Simulation summary

EAM (force field) gives ordered W$_{0.5}$Mo$_{0.5}$Co$_{3}$ (P$\bar{6}$m2) a lowest zone-centre optic mode frequency (negative when imaginary) of -89.96 cm^-1. PET-OMAD-S (machine-learned potential) gives ordered Ta$_{0.5}$Nb$_{0.5}$N (Imm2) a bulk modulus B$_{0}$ of 304 GPa. PBE+D3(BJ) gives CuS (P42/mmc) (at 10 GPa) a density of electronic states g(E) within roughly 0.2 eV on either side of the Fermi level of 0.367 states/eV per atom and an average electron speed at the Fermi level of 6.523 10⁵ m/s. Experiment gives ScN (Fm-3m) a highest zone-centre phonon of 340.7 cm⁻¹ (film, spectroscopic ellipsometry). GGA-PBE gives h-ScN (remark: without LO-TO splitting) an ω$_{max}$(Γ) of 498 cm^-1.